DFT results

[revPBE+D3] rock-salt YS (space group Fm-3m): lattice parameter along the a axis = 5.441 Å; vs observed: a = 5.466 Å
[LAK] silicon tetraiodide (space group Pa-3): lattice parameter along the a axis = 12.123 Å; vs observed: a = 12.01 Å (cubic)
[r2SCAN+D3] gamma-CsPbI3 (space group Pnma): lattice parameter along the a axis = 9.045 Å, cell length b = 12.483 Å, c-axis length = 8.396 Å; vs observed: a = 10.434, b = 4.79, c = 17.761 Å (293 K, diffraction, on the paper's own axes)
[r2SCAN+D3] HfAg (space group P4/nmm): lattice parameter along the a axis = 3.405 Å, c-axis length = 6.554 Å